crystal & space group & case & experimental value & method & remark & result \\
\hline
Na4SeS & P4/mmm & - & - & N12 & - & mixing enthalpy with respect to Fm-3m Na$_{2}$Se and Fm-3m Na$_{2}$S 4.465 meV/atom \\
LaYMn2Co2P4 & C222 & - & - & SCAN & - & DOS near E$_{F}$ (about ±0.2 eV) 0.505 states/eV per atom \\
Ruddlesden-Popper Ba$_{2}$ZrO$_{4}$ & I4/mmm, #139 & - & volume 17.16 Å³/atom (diffraction) & DFT-r2SCAN & - & volume 16.9 Å3/atom \\
Sr$_{6}$AlFeO$_{2}$ & Fm-3m, #225 & - & - & PBEsol+SOC & doubtful: the cell and its end members may not have kept one structure & mixing enthalpy with respect to Pm-3m Sr$_{3}$AlO and Pm-3m Sr$_{3}$FeO 5.169 meV/atom \\
HfPS & P4/nmm & - & - & DFT-HSE06 & - & DOS near E$_{F}$ (about ±0.2 eV) 0.204 states/eV per atom \\
MgHg$_{3}$RhNi & C2/m, #12 & at 12 GPa & - & MACE-MPA-0 (machine-learned potential) & - & volume 18.5 Å3/atom \\
TiIr5 & Cmmm & - & - & DFT-PBEsol & - & bulk modulus 343 GPa \\
La2MnO4 & I4/mmm & - & - & r2SCAN+rVV10 & not the ground state & volume 14.7 Å3/atom \\
Na$_{2}$Cd$_{2}$F$_{4}$BrCl & I4mm, #107 & - & - & DFT-PBEsol & - & G$_{H}$ 8.80 GPa; Young's modulus (Voigt–Reuss–Hill average) 24.19 GPa; C$_{11}$ 54.19 GPa; C$_{12}$ 20.28 GPa; C$_{13}$ 23.56 GPa \\
Mg$_{3}$CoMn$_{6}$O$_{16}$ & P3m1, #156 & - & - & DFT-PBEsol & not the ground state & G$_{H}$ 69.36 GPa; Young's modulus (Voigt–Reuss–Hill average) 181.8 GPa; highest zone-center phonon frequency of the computed cell 712.3 1/cm; maximum atom-resolved spin moment 2.518 μB; mixing enthalpy with respect to P63mc Mg$_{2}$Mn$_{3}$O$_{8}$ and P63mc Co$_{2}$Mn$_{3}$O$_{8}$ 9.856 meV/atom; ν$_{VRH}$ 0.310 \\
α-V$_{2}$O$_{5}$ & - & -1.5% biaxial strain in the (100) plane & unstrained V2O5 (orthorhombic layered (Pmmn)): optical gap 2.3 eV (single crystal, 300 K, transmission EELS) & PBEsol0 & - & theoretical E$_{gap}$ 4.05 eV \\
AgCuS & Cmcm, #63 & - & - & MACE-MPA-0 (machine-learned potential) & without LO-TO splitting & ω$_{max}$(Γ) 309 1/cm \\